Calculations on Al1 B2 Ce1 O6 in R-3 with r2SCAN+U shifted to the HSE06 gap yield an energy at which direct absorption first reaches 1 per micrometre of 6.06 eV, a computed onset–gap separation (E_onset − E_gap) of 1.50 eV, an energy at which direct absorption first reaches 10 per micrometre of 7.42 eV, an α_dir(589 nm) of 0.00 per μm and an ideal solar cell efficiency for a 0.5 μm thick absorber with direct absorption only of 0.0 %. Calculations on Ac1 Ba2 O6 Sb1 in C2/m with HSE06 yield a computed Eg^dir of 5.61 eV, a computed fundamental gap including spin–orbit effects of 5.17 eV and a computed direct band gap with SOC of 5.62 eV. Calculations on the barium yttrium gold selenide BaYAuSe3 in Cmcm with r2SCAN + SOC yield a SOC-induced valence-band spin splitting of 0.00 meV, a valence-band linear Rashba/Dresselhaus spin-splitting coefficient of 0.00 eV Å, a spin-splitting energy ΔE (CB) of 0.00 meV and a spin-splitting parameter α of the conduction band of 0.00 eV Å. With r²SCAN, we obtain for the rubidium cobalt zirconium sulfide RbCoZrS3 in P21/m a largest on-site spin moment (sphere-integrated) of 1.75 Bohr magnetons. With r²SCAN, we obtain for Ca3MgGa2 intermetallic in P4/mmm a spectral width of the indefinite-permittivity range of 0.00 eV and an absorptive part ε2 of the interband dielectric function averaged from 800 to 2500 nm of 33. Calculations on fcc Ni with r²SCAN yield an ε2 at 0.5 eV excluding the intraband (Drude) term of 30, an ε2 at 0.75 eV excluding the intraband (Drude) term of 26, an ε2 at 1 eV excluding the intraband (Drude) term of 24, an ε2 at 1.25 eV excluding the intraband (Drude) term of 34, an ε2 at 1.5 eV excluding the intraband (Drude) term of 28 and an ε2 at 2 eV excluding the intraband (Drude) term of 22. With r²SCAN, we obtain for the magnesium molybdenum oxide MgMoO4 in P2/c a mean atomic volume of 12.2 Å³ per atom. Experiment gives MgMoO4 (C2/m) a volume of 13.23 Å³/atom (293 K, diffraction). With r²SCAN, we obtain for the tungsten molybdenum manganese boride W2MoMnB4 in Pmm2 a reflectance at 450 nm of 52 %, a reflectance at 550 nm of 55 %, a reflectance at 633 nm of 57 % and a reflectance at 650 nm of 57 %. With r2SCAN+rVV10, we obtain for Ba4Rh intermetallic in Cmmm (remark: metallic, and in good metals electrons carry most of the heat) a ratio of bulk modulus to shear modulus of 2.08, a longitudinal sound velocity of 2.04 km s⁻¹, a vt of 1.10 km s⁻¹, an average sound velocity of 1.23 km s⁻¹, a θ_Debye of 99 K and a minimum lattice thermal conductivity of 0.17 W/m·K. With r²SCAN, we obtain for Ca3Zn2Sn3 intermetallic in Cmcm a Fermi-level DOS projected onto Ca 3d orbitals (per eV per Ca atom) of 0.17, a Fermi-level DOS projected onto Zn 3d orbitals (per eV per Zn atom) of 0.005, a Fermi-level DOS projected onto Sn 5s orbitals (per eV per Sn atom) of 0.024 and a Fermi-level DOS projected onto Sn 5p orbitals (per eV per Sn atom) of 0.19. Calculations on the magnesium mercury telluride MgHg2Te3 in Cc with r2SCAN+rVV10 yield an elastic modulus c46 of -5.5 GPa. Calculations on MgIrPtGa intermetallic in F-43m with r²SCAN yield a D(EF) of 0.38 per eV per atom. With r2SCAN+rVV10, we obtain for the rubidium bismuth arsenide Rb3Bi2As in C2/c a D(EF) of 0.37 per eV per atom. With r2SCAN+rVV10, we obtain for the cesium magnesium cadmium telluride Cs2MgCd2Te4 in C2/m an average QTAIM atomic volume of Cs of 39.1 Å^3, an average QTAIM atomic volume of Mg of 7.8 Å^3, an average QTAIM atomic volume of Cd of 22.3 Å^3 and an average QTAIM atomic volume of Te of 48.2 Å^3. With r²SCAN, we obtain for the neodymium tantalum oxide NdTaO4 in P21/c an elastic modulus c46 of -2.0 GPa. With r2SCAN+rVV10, we obtain for the cesium manganese tin sulfide Cs2MnSnS4 in Fddd an electron DOS effective mass of 0.47 m_e, an effective density of states at the conduction band edge at 300 K of 8.1e+18 per cm³, an E(next same-spin CB) − E(lowest CB) of 0.37 eV, a hole eff. mass of 7.6 m_e, a hole DOS effective mass of 7.3 m_e and a NV (300 K) of 4.9e+20 per cm³.